Simulation summary

Compound & Symmetry & measured & Method & Cell volume per atom [Å3/atom] \\
\hline
MnP-type chromium monoarsenide & - & volume 15.57 Å³/atom (diffraction) & DFT (PBE) & 15.9 \\
Au2AlGa3 & Pn-3m & - & DFT (r2SCAN) & 18.5 \\
ferroelectric lithium metaniobate & R3c & volume 10.62 Å³/atom (293 K, diffraction) & SevenNet-0+D3(BJ) (machine-learned potential) & 10.8 \\
InGaAlAs₃ & P3m1 & - & SevenNet-0 (machine-learned potential) & 25.6 \\
GaLuO3 & R3 & - & DFT (PBEsol) & 11.9 \\
AlB2-type TiB2 & P6/mmm & volume 8.55 Å³/atom (diffraction) & DFT (r2SCAN) & 8.5 \\
PtTe & R3̄m & volume 22.65 Å³/atom (diffraction) & PET-MAD-S 1.6 (machine-learned potential) & 23.6 \\
ordered Al₀.₅Ga₀.₅P₀.₂₅As₀.₅Sb₀.₂₅ & P2 & - & GFN1-xTB (tight binding) & 23.5 \\
Al6CoNi2 & P-31m & - & DFT (PBEsol) & 13.5 \\
ordered Sc₀.₆Al₀.₂In₀.₂N & Cmcm & - & DFT (r2SCAN) & 11.2 \\
Mg2CeLa & Fm-3m & - & MACE-MPA-0 (machine-learned potential) & 29.8 \\
HfTiMo2O8 & P2 & - & DFT (PBE) & 13.0 \\